rhombohedral KO3Br (#160), at 1.5 GPa by r2SCAN (remark: doubtful) -> c lattice constant 7.925 Å; vs experiment: KO3Br (R3m) at ambient pressure: a = 6.011, c = 8.152 Å
hexagonal close-packed magnesium metal by PBEsol -> C13 21.66 GPa, C33 69.37 GPa, C44 19.08 GPa, ν_H 0.276, longitudinal sound speed in the polycrystalline material 6.007 km s⁻¹, isotropic aggregate V_S 3.344 km s⁻¹; vs experiment: C13 = 21.7 GPa, C33 = 61.7 GPa (hcp, single crystal, 298 K), C44 = 16.4 GPa (hcp, single crystal), Poisson's ratio = 0.289 (single crystal, Hill average of measured single-crystal constants), longitudinal speed of sound = 5.7 km/s (298 K), transverse speed of sound = 3.05 km/s (polycrystal, 295 K)
tetragonal zirconium molybdenum carbide ZrMoC (#109), on the lattice of TiMoC by PBEsol -> ρ_ab (phonon-limited, 300 K) 62.47 μΩ cm, c-axis resistivity due to electron-phonon scattering at 300 K 121.4 μΩ cm, electron-phonon mass enhancement parameter λ 0.673, mean free path of electrons at 300 K 2.393 nm
trigonal zirconium hafnium carbide ZrHf2C3 (#164), on the lattice of ZrTa2C3 by r2SCAN -> mean NN distance 2.266 Å, average Hf-site bond length (6 nearest neighbors) 2.263 Å
BeTe (F-43m), at 2 GPa by PBEsol -> static k value 8.6
cubic aluminum gallium arsenide Al3GaAs4 (#215) by HSE06 (remark: doubtful: it includes the strain energy of another functional's geometry) -> excess enthalpy over a mechanical mixture of F-43m GaAs and F-43m AlAs 1.957 meV per atom
tetragonal TiSiC2 (#115), on the lattice of GeSiC2 by PBEsol -> m_e* 0.51 m₀
trigonal Pt-Al compound Pt2Al3 (#164), +3% biaxial strain in the (0001) plane by vdW-DF-C09 -> atomic volume 16.9 A^3/atom
rock-salt lithium chloride by PET-OMAD-S (machine-learned potential) -> atomic volume 16.2 A^3/atom; vs experiment: volume = 17.00 Å³/atom (diffraction)
diamond (carbon), at 3 GPa by PBEsol -> bulk modulus K 462 GPa; vs experiment: C (diamond, Fd-3m) at ambient pressure: bulk modulus = 443 GPa (298 K)
Ti3Ta3Al2 (R32) by PBEsol (remark: doubtful) -> ρ_ab (phonon-limited, 300 K) 137.8 μΩ cm, c-axis resistivity due to electron-phonon scattering at 300 K 125.7 μΩ cm, electron-phonon mass enhancement parameter λ 1.488, mean free path of electrons at 300 K 0.796 nm
trigonal SiGe (#164), +1% biaxial strain in the (0001) plane by PET-OMat-S (machine-learned potential) -> atomic volume 22.3 A^3/atom